Simulation summary

Crystal  Symmetry  System  Functional  Remark  Mass density [g cm⁻³]  Mean nearest-neighbour distance [Å]  Unit-cell parameter a [Å]  Shortest interatomic distance involving Ru [Å]  measured
Ba2LuRuO6  Fm-3m  started as P-1  HSE06 hybrid DFT  not the ground state  7.566  2.168  8.280  1.947  a = 8.272 Å (diffraction)